DFT results

| Crystal | Symmetry | Case | Method | Result | measured |
|---|---|---|---|---|---|
| Nb3V3Ru2 intermetallic | C2/m, monoclinic | 2 + 2 superlattice | r2SCAN meta-GGA | mass density 8.748 g/cm³; average nearest-neighbor distance 2.601 Å; cell parameter a 8.816 Å; b-axis length 6.246 Å; unit cell dimension c 8.737 Å; cell angle beta (conventional cell) 90.06 ° | - |
| Cu6TiIn intermetallic | P2_1/m, monoclinic | 2 + 2 superlattice | r2SCAN meta-GGA | mass density 8.566 g/cm³; average nearest-neighbor distance 2.552 Å; cell parameter a 4.564 Å; b-axis length 4.324 Å; unit cell dimension c 10.68 Å; cell angle beta (conventional cell) 90.32 ° | - |
| Nb6CoRh intermetallic | P-4m2, tetragonal | 2 + 2 superlattice | r2SCAN meta-GGA | mass density 8.983 g/cm³; average nearest-neighbor distance 2.618 Å; cell parameter a 5.105 Å; unit cell dimension c 10.21 Å; average distance between Rh and its 12 nearest neighbours 2.866 Å; average distance between Co and its 12 nearest neighbours 2.841 Å | - |
| wurtzite AlN | P63mc | - | HSE06 hybrid DFT | mass density 3.283 g/cm³; average nearest-neighbor distance 1.886 Å; cell parameter a 3.104 Å; unit cell dimension c 4.970 Å; average distance between Al and its 4 nearest neighbours 1.889 Å | density 3.27 g/cm³ (cph, from lattice parameter), a = 3.111 Å (wurtzite) |
| ordered TaPtSi0.25Ge0.75 | Pm, monoclinic | - | r2SCAN meta-GGA | mass density 15.34 g/cm³; average nearest-neighbor distance 2.500 Å; cell parameter a 6.518 Å; b-axis length 3.841 Å; unit cell dimension c 7.568 Å; cell angle beta (conventional cell) 90.39 ° | - |
| ordered Cd0.5Hg0.5Se0.25Te0.75 | P3m1, trigonal | 2 + 2 superlattice | r2SCAN meta-GGA | mass density 6.673 g/cm³; average nearest-neighbor distance 2.780 Å; cell parameter a 4.571 Å; unit cell dimension c 14.96 Å; average distance between Cd and its 4 nearest neighbours 2.796 Å; average distance between Hg and its 4 nearest neighbours 2.810 Å | - |
| TaRuGe (tantalum ruthenium germanide) | Pnma, orthorhombic | - | r2SCAN meta-GGA | mass density 12.82 g/cm³; average nearest-neighbor distance 2.540 Å; cell parameter a 6.306 Å; b-axis length 3.958 Å; unit cell dimension c 7.363 Å; average distance between Ta and its 16 nearest neighbours 3.026 Å | - |
| Ag2InGaO4 | P2/c | 2 + 2 superlattice | HSE06 hybrid DFT | mass density 7.192 g/cm³; average nearest-neighbor distance 2.053 Å; cell parameter a 6.502 Å; b-axis length 6.324 Å; unit cell dimension c 5.430 Å; cell angle beta (conventional cell) 106.2 ° | - |
| Na2SrCaSb2 | P-4m2 | 3 + 3 superlattice | HSE06 hybrid DFT | mass density 3.276 g/cm³; average nearest-neighbor distance 3.243 Å; cell parameter a 5.308 Å; unit cell dimension c 22.52 Å; average distance between Ca and its 4 nearest neighbours 3.216 Å; average distance between Sr and its 4 nearest neighbours 3.285 Å | - |
| Cs4Cd4P2BiSb | P4mm | 1 + 1 superlattice | r2SCAN meta-GGA | mass density 5.611 g/cm³; average nearest-neighbor distance 3.133 Å; average distance between Bi and its 4 nearest neighbours 3.001 Å; average distance between Sb and its 4 nearest neighbours 2.943 Å | - |
| AsCu3PY | P-3m1, trigonal | 2 + 2 superlattice | r2SCAN meta-GGA | mass density 6.862 g/cm³; average nearest-neighbor distance 2.503 Å; cell parameter a 4.021 Å; unit cell dimension c 13.32 Å; average distance between P and its 3 nearest neighbours 2.371 Å; average distance between As and its 3 nearest neighbours 2.440 Å | - |
| ordered CuAl0.5In0.5Br4 | C2, monoclinic | 1 + 1 superlattice | HSE06 hybrid DFT | mass density 3.734 g/cm³; average nearest-neighbor distance 2.410 Å; cell parameter a 8.667 Å; b-axis length 10.73 Å; unit cell dimension c 8.682 Å; cell angle beta (conventional cell) 90.16 ° | - |